First-principles data

Calculations on AgCu5Al2 (space group R-3m) with DFT (PBE) yield a formation energy of -0.14 eV per atom.

Calculations on TaTiN (space group P31m) with PET-OMAD-S (machine-learned potential) yield a formation energy of -1.33 eV per atom.

Calculations on Ba2ZrSnO6 (space group P4/mmm) ((001) in-plane biaxial strain of +2.4%) with DFT (PBE) yield a computed band gap of 1.86 eV. In the lab, unstrained BaZr0.5Sn0.5O3 (alloy, Pm-3m) shows a band gap of 4.2 eV (UV-vis diffuse reflectance at room temperature).

With PW91, we obtain for ordered In0.5Ga0.5O (space group R3m) a density of states within about 0.2 eV of the Fermi level of 0.129 states/eV per atom.

Calculations on Mo2RhPt (space group Pmm2) with RPBE yield a density of states within about 0.2 eV of the Fermi level of 0.863 states/eV per atom.

Calculations on NaBiO3 (space group R3c) with DFT (PBEsol) yield an elastic constant C33 of 145.8 GPa, an elastic constant C44 of 67.61 GPa, a Poisson's ratio (Hill average) of 0.258, a longitudinal speed of sound in a polycrystal of 5.024 km/s, a transverse speed of sound in a polycrystal of 2.869 km/s and an elastic Debye temperature of 400.7 K.

Calculations on Ti4AlN3 (space group P63/mmc) (uniaxial strain ∥ [0001]: +1.5%) with DFT (PBEsol) yield a lattice constant a of 2.956 Å, a lattice constant c of 23.62 Å, a density of 4.840 g/cm³, a mean distance to the nearest neighbour of 2.172 Å, a shortest distance from Al to its first shell of neighbours of 2.850 Å and a longest distance from Al to its first shell of neighbours of 2.956 Å. Experimentally, unstrained Ti4AlN3 (P63/mmc) has a density of 4.6 g/cm³ (polycrystal, under 1 vol% TiN). Experimentally, unstrained Ti4AlN3 (hexagonal, P63/mmc) has a = 2.99, c = 23.38 Å (298 K).

Calculations on AlSb (space group Immm) with DFT (PBE) (remark: doubtful: it includes the strain energy of another functional's geometry) yield an energy relative to the zinc blende structure of 257.9 meV/atom.

With DFT (PBE), we obtain for TiRuSi2 (space group Pmn21) a computed band gap of 0.00 eV.

Calculations on In5GaP6 (space group P3m1) with DFT (PBE) yield a density of 4.501 g/cm³, a mean distance to the nearest neighbour of 2.528 Å, a lattice constant a of 4.153 Å, a lattice constant c of 20.50 Å and a mean distance from the P site to its 4 nearest neighbours of 2.550 Å.

Calculations on SiGe (space group I-4m2) (-2.4% biaxial strain in the (001) plane) with DFT (PBE) (remark: without LO-TO splitting) yield a highest zone-center phonon frequency of 482 cm⁻¹. In the lab, Si0.5Ge0.5 (diamond-type random alloy, Fd-3m) shows a highest zone-centre phonon of 490 cm⁻¹ (film, 300 K, Raman scattering).

With PBE0@PBE, we obtain for Na2AlInSi4O12 (space group C2) ((001) in-plane biaxial strain of -1.2%) a computed smallest direct gap of 7.060 eV.